Computed values

Within HSE06, orthorhombic Be1 Cd1 Se1 Te1 in Pmm2, no. 25 (+1% biaxial strain in the (100) plane) (remark: without LO-TO splitting) is found to have a highest zone-center phonon frequency of 464 cm⁻¹.

Within r2SCAN+rVV10, trigonal Pt2 S2 Te4 Zr1 in P3m1, no. 156 (+0.75% biaxial strain in the (0001) plane) is found to have a strain normal to the (0001) plane of -0.971 %.

Ga2Al4N3As3 in Cm (+0.8% uniaxial strain along [100]) was studied in GGA-PBEsol, where its volume equals 16.1 Å³ per atom.

Within HSE06, Cd4Zn2SeS3Te2 in C2 is found to have a calculated smallest direct gap of 1.479 eV.

orthorhombic Mg1 S1 Se1 Zn1 in Pmm2, no. 25 (at 0.5 GPa) was studied in GGA-PBEsol, where its lowest optical phonon at the zone centre (negative if imaginary) equals 73.80 cm⁻¹, its mean lattice thermal conductivity at 300 K equals 13.42 W/(m K) and its mean lattice thermal conductivity at 300 K with a single isotope of each element equals 14.12 W/(m K).

cubic C2 N4 Si1 in Pn-3m, no. 224 was studied in PET-MAD-S 1.6 (machine-learned potential), where its formation energy equals -0.27 eV per atom.

Experimentally, unstrained Ni2SiO4 (Pnma) has an ordered moment of 2.08 μB (for Ni, 2 K, neutron powder diffraction). Ni2SiO4 in Fd-3m (+3% biaxial strain in the (111) plane) was studied in TASK, where its largest spin moment on one atom equals 1.693 μB.

hexagonal C1 Ge1 Si2 in P6<sub>3</sub>mc, no. 186 (-0.75% biaxial strain in the (0001) plane) was studied in GGA-PBEsol, where its resistivity at 300 K equals 42.9 μΩ cm.